Simulation summary

Sr2Li2HfSe5 in No. 12 was studied in WC, where its calculated smallest valence-to-conduction band gap at the same k-point equals 0.836 eV.
Within hybrid DFT (HSE06), Hf3Cu2 in No. 139 (external pressure of 4 GPa) (remark: without LO-TO splitting) is found to have a highest Γ-point phonon frequency of 188 1/cm.
Within HISS, MgCd3S2Se2 in R3m is found to have a calculated smallest valence-to-conduction band gap at the same k-point of 2.212 eV.
Sn2Ge5C in No. 160 was studied in hybrid DFT (HSE06), where its cell volume per atom equals 21.8 Å³ per atom.
Within r²SCAN+D3(BJ), VSn2S6 in No. 148 is found to have a cell volume per atom of 21.3 Å³ per atom.
pyrochlore Lu2V2O7 (uniaxial strain ∥ [110]: +2.4%) was studied in DFT (r2SCAN), where its mean density of states in a window of roughly ±0.4 eV centred on EF equals 0.208 states/eV per atom, its spin polarization near EF equals 99.97 %, its largest on-site spin moment equals 0.888 μ_B, its strain energy Es equals 4.439 meV atom⁻¹ and its uniaxial stress σ (positive in tension) equals 5.309 GPa. In experiments on unstrained Lu2V2O7 (Fd-3m), the ordered moment is 0.97 μB (powder, for V, 5 K, SQUID saturation moment per V).
Within DFT (r2SCAN), Pb2Ti3O8 in No. 12 (under biaxial strain of +0.5% in the (010) plane) is found to have a wavenumber of the lowest-lying optical phonon at the Brillouin zone centre (negative if imaginary) of 70.60 1/cm, a mean electronic dielectric constant ε∞ of 5.543 and an orientationally averaged refractive index in the long-wavelength limit of 2.354.
CaTiCu2Ge in I-4m2 was studied in PET-OMat-S (machine-learned potential), where its G_Hill equals 33.32 GPa, its aggregate Young's modulus Y (VRH) equals 87.96 GPa, its elastic constant C11 equals 112.2 GPa, its elastic constant C12 equals 71.10 GPa, its elastic constant C13 equals 63.76 GPa and its elastic constant C33 equals 111.9 GPa.
AgCu2Al in No. 139 was studied in hybrid DFT (HSE06), where its cell volume per atom equals 14.0 Å³ per atom.
Within DFT (r2SCAN), Sc3CSn in Pm-3m is found to have a unit-cell edge length a of 4.530 Å, a density of 4.743 g/cm^3, a mean nearest-neighbour (NN) spacing of 2.453 Å and an average nearest-neighbor distance around C (CN = 6) of 2.265 Å. In the lab, it shows a = 4.516 Å (cubic antiperovskite).
Y3AsS2 in No. 164 was studied in DFT (r2SCAN), where its density equals 5.036 g/cm^3, its mean nearest-neighbour (NN) spacing equals 2.806 Å, its unit-cell edge length a equals 3.992 Å, its c equals 9.694 Å and its mean Y-site bond distance (CN = 6) equals 2.815 Å.
B4PAsSb2 in I-42m (-1.5% biaxial strain in the (001) plane) was studied in DFT (r2SCAN), where its lattice strain Δd/d0 of the (001) planes equals 0.751 %.
Within GFN1-xTB (tight binding), SiSn in P63mc (+1% biaxial strain in the (0001) plane) is found to have a strain energy Es of 1.733 meV atom⁻¹ and an average in-plane stress (σxx + σyy)/2 (tensile > 0) of 1.021 GPa.
MgHg4Te5 in No. 160 was studied in DFT (r2SCAN), where its cell volume per atom equals 35.2 Å³ per atom.
Within hybrid DFT (HSE06), BaSbAsO6 in P312 is found to have a wavenumber of the lowest-lying optical phonon at the Brillouin zone centre (negative if imaginary) of 92.15 1/cm.
Within DFT (r2SCAN), BaTaBiO6 in No. 149 is found to have a wavenumber of the lowest-lying optical phonon at the Brillouin zone centre (negative if imaginary) of 62.40 1/cm, a mean electronic dielectric constant ε∞ of 4.175, an orientationally averaged refractive index in the long-wavelength limit of 2.043 and an optical birefringence (extraordinary minus ordinary) of -0.410.
Within hybrid DFT (HSE06), Pd2HgCu3 in No. 123 is found to have an E_f of -0.16 eV atom⁻¹.
In4AlP3Sb2 in No. 44 (external pressure of 6 GPa) was studied in hybrid DFT (HSE06) (remark: without LO-TO splitting), where its highest Γ-point phonon frequency equals 417 1/cm.
Within hybrid DFT (HSE06), ReNb2S2Se4 in P3m1 is found to have a magnetic moment of 0.14 μB per atom.
Within DFT (r2SCAN), Sc4AlIn3O12 in No. 2 (remark: doubtful) is found to have a mh* (harmonic average over directions) of 2.304 m₀.
Within DFT (r2SCAN), LaRu in No. 221 is found to have an intrinsic resistivity at 300 K of 20.4 μΩ·cm.
Within DFT-PBEsol, TaNbPdNi in No. 99 is found to have a wavenumber of the lowest-lying optical phonon at the Brillouin zone centre (negative if imaginary) of 127.7 1/cm, an e-ph resistivity at 300 K (I ∥ ab) of 20.62 μΩ·cm, an e-ph resistivity at 300 K (I ∥ c) of 25.20 μΩ·cm, an electron-phonon interaction constant lambda of 0.506 and a mean free path le of conduction electrons at 300 K of 7.209 nm.
Within hybrid DFT (HSE06), Ni2Al in No. 36 (external pressure of 5 GPa) is found to have a calculated bandgap energy of 0.00 eV.
Within hybrid DFT (HSE06), CsRbS in No. 216 is found to have a wavenumber of the lowest-lying optical phonon at the Brillouin zone centre (negative if imaginary) of 69.99 1/cm.